Computed values

BaEr2CuO5 (Pnma, No. 62) was studied in revPBE+D3 (remark: in its own antiferromagnetic order; 4f moments left out), where its net spin moment equals 0.0 μB/atom.

Heusler Co2MnSi (Fm-3m, No. 225) was studied in revTPSS, where its net spin moment equals 1.2 μB/atom. When it is measured, the saturation moment per atom is 1.242 μB (L2_1 Heusler, 5 K, SQUID magnetometry).

Within revTPSS, MnSO4 (Cmcm) (remark: in its own antiferromagnetic order) is found to have a net spin moment of 0.0 μB/atom.

Within vdW-DF3-opt2, BaIrO3 (Pm-3m, No. 221) is found to have a net spin moment of 0.0 μB/atom. In experiments on BaIrO3 (9R, C2/m), the saturation moment per atom is 0.006 μB (single crystal, weak ferromagnetism, approximate, below Tc).

Within r2SCANh, Heusler Mn2VAl (Fm-3m) is found to have a net spin moment of 1.1 μB/atom. Experiment gives it a saturation moment per atom of 0.455 μB (L2_1).

Within OFR2, 1T-VSe2 (remark: in its own antiferromagnetic order) is found to have a net spin moment of 0.0 μB/atom.

C40 NbSi2 (P6222) was studied in HSE06+D3, where its net spin moment equals 0.0 μB/atom.

Nb3Br8 (R-3m) was studied in revPBE+D3, where its net spin moment equals 0.0 μB/atom.

Within PBE, Co2FeGa (Fm-3m, No. 225) is found to have a net spin moment of 1.3 μB/atom. In experiments on it, the saturation moment per atom is 1.29 μB (at 4.2 or 5 K).

hexagonal MnPtGa was studied in r²SCAN, where its net spin moment equals 1.4 μB/atom. In experiments on it, the saturation moment per atom is 1.1 μB (single crystal, 2 K, SQUID-VSM magnetometry).

rock-salt TiN (Fm-3m) was studied in RPBE, where its net spin moment equals 0.0 μB/atom.

Within PBE+D3, PbFe12O19 (P63/mmc) (remark: D3 may have made this false) is found to have a net spin moment of 0.6 μB/atom. When it is measured, the saturation moment per atom is 0.613 μB (M-type hexagonal ferrite, per formula unit, at 0 K).

Cr2O3 (R-3c, No. 167) was studied in RPBE (remark: in its own antiferromagnetic order), where its net spin moment equals 0.0 μB/atom.

Within revPBE, YNi2B2C (I4/mmm, No. 139) is found to have a net spin moment of 0.0 μB/atom.

Within vdW-DF2, ZrAu2 (I4/mmm, No. 139) is found to have a net spin moment of 0.1 μB/atom.

Within vdW-DF2, Cr23C6 (Fm-3m) is found to have a net spin moment of 0.0 μB/atom.

theta-Fe4Al13 was studied in vdW-DF3-opt2, where its net spin moment equals 0.0 μB/atom.

o-Fe7C3 (Pnma, No. 62) was studied in optB86b-vdW, where its net spin moment equals 1.2 μB/atom.

Within r2SCAN0, α-Fe2O3 (remark: in its own antiferromagnetic order) is found to have a net spin moment of 0.0 μB/atom. In experiments on it, the saturation moment per atom is 0.002 μB (α (hematite), in a saturating field, along perpendicular to [111], weak ferromagnetic moment of canted antiferromagnet).

Within vdW-DF-cx, A15 Nb3Au is found to have a net spin moment of 0.0 μB/atom.

Co2Al5 (P63/mmc, No. 194) was studied in PBE, where its net spin moment equals 0.0 μB/atom.

Within vdW-DF-cx, L12 ScPt3 (Pm-3m) is found to have a net spin moment of 0.0 μB/atom.

alpha-Co2Si was studied in revTPSS, where its net spin moment equals 0.2 μB/atom.

Y5Pb3 (P63/mcm) was studied in HSE06+D3, where its net spin moment equals 0.0 μB/atom.

Zr5Ge3 (P63/mcm, No. 193) was studied in PBEsol, where its net spin moment equals 0.0 μB/atom.

corundum-type V2O3 (R-3c) was studied in r2SCAN+rVV10 (remark: in its own antiferromagnetic order), where its net spin moment equals 0.0 μB/atom.

Within vdW-DF3-opt2, Heusler Ru2MnGa (remark: in its own antiferromagnetic order) is found to have a net spin moment of 0.0 μB/atom.

V5Ge3 (I4/mcm, No. 140) was studied in r²SCAN (remark: in its own antiferromagnetic order), where its net spin moment equals 0.0 μB/atom.

hcp Co (P63/mmc) was studied in revPBE, where its net spin moment equals 1.6 μB/atom. In the lab, it shows a saturation moment per atom of 1.7 μB (hcp).

Within PBEsol, Li2EuGeS4 (I-42m, No. 121) is found to have a net spin moment of 0.9 μB/atom.

natalyite (NaVSi2O6) was studied in r2SCANh (remark: in its own antiferromagnetic order), where its net spin moment equals 0.0 μB/atom.

B2 RuAl was studied in revTPSS, where its net spin moment equals 0.0 μB/atom.